Simulation summary

PET-OMat-S (machine-learned potential) run on ordered Ta0.5Nb0.5TiAl6 (#47) finished: G_Hill = 86.39 GPa, VRH Young's modulus = 206.5 GPa, Poisson's ratio (Voigt–Reuss–Hill average) = 0.195, longitudinal wave velocity of the polycrystalline aggregate = 7.102 km s⁻¹, v_t (polycrystal) = 4.370 km s⁻¹, Debye characteristic temperature from elastic data = 570.8 K
DFT-PBE run on iron palladium (#12) finished: mean distance between the iron site and the 12 closest atoms = 2.698 Å
DFT-PBEsol run on GaLiO4Si (#12), at 8 GPa finished: lattice parameter a = 9.704 Å, cell length b = 5.513 Å, c = 4.696 Å, mass density = 4.461 g/cm^3, average nearest-neighbor distance = 1.721 Å, shortest O nearest-neighbour distance = 1.604 Å
DFT-PBE run on inverse Heusler AlCoMn2, +2.4% biaxial strain in the (001) plane, other dimensions held (remark: doubtful) finished: magnetic moment per atom = 0.5 Bohr magnetons per atom [experiment: unstrained AlCoMn2 (F-43m): saturation moment per atom 0.515 μB (polycrystal, 5 K, SQUID VSM magnetisation)]